DFT results

formula	symmetry	system	functional	remark	result	measured
LaFeSi	P4/nmm	(100) slab, 12.1 Å thick film	DFT-PBE	doubtful	work function 2.78 eV	LaFeSi (P4/nmm): work function = 3.2 eV (powder)
YScAlN3	P3m1	-	DFT (LDA)	-	computed width of the largest electronic gap close to E_F 0.246 eV; computed occupied-unoccupied gap 0.246 eV	-
CuAu-ordered Ga0.5Al0.5As	-	-	HSE06@PBE	-	computed width of the largest electronic gap close to E_F 1.516 eV; computed occupied-unoccupied gap 1.516 eV	-
L12 Pd3Au	-	-	EAM (force field)	-	volume 15.3 Å^3/atom	-
ordered CsPbI0.5Cl1.5Br	Fmmm	-	PBE+D3	doubtful: the cell and its end members may not have kept one structure	energy relative to the composition-weighted average of CsPbCl2Br and CsPbI2Br in their P4/mmm forms 8.041 meV/atom	-
monoclinic LaTaO4	P21/c	(001) surface, 3.8 Å film	DFT-PBEsol	doubtful: it includes the strain energy of another functional's geometry	specific surface energy 0.87 J/m^2	-
LaPd2Sb2	P4/nmm	-	DFT-PBEsol	-	electronic density of states near the Fermi level (within about 0.2 eV) 0.364 states/eV per atom	-
Ga2AlAs3	Cc	-	DFT-PBEsol	-	E_f -0.34 eV per atom	-
ordered Hg0.5Cd0.5Se	-	slab model of the (11-20) surface, thickness ≈ 9 Å	DFT-PBE	-	ionization energy 5.67 eV	-
Ta2Nb2PN3	C2	-	PET-MAD-S 1.6 (machine-learned potential)	-	G_Hill 173.0 GPa; isotropic Young's modulus in the Voigt–Reuss–Hill (VRH) scheme 426.9 GPa; largest normal-mode wavenumber at the simulation cell's Brillouin-zone center 570.2 cm⁻¹; energy relative to the composition-weighted average of TaNbP2 and TaNbN2 in their Imm2 forms 274.9 meV/atom; Poisson's ratio (Voigt–Reuss–Hill average) 0.234; polycrystalline longitudinal elastic wave velocity v_l 6.853 km/s	-
CuAl2-type CrSb2	-	(101) slab, 10.8 Å thick film	DFT-PBE	-	electronic density of states near the Fermi level (within about 0.2 eV) 0.764 states/eV per atom; spin polarisation of the electronic states near the Fermi level 10.75 %; maximum local spin moment 2.715 μB	-
Pt2CuAl6	P-3m1	-	SCAN	-	electronic density of states near the Fermi level (within about 0.4 eV) 0.320 states/eV per atom	-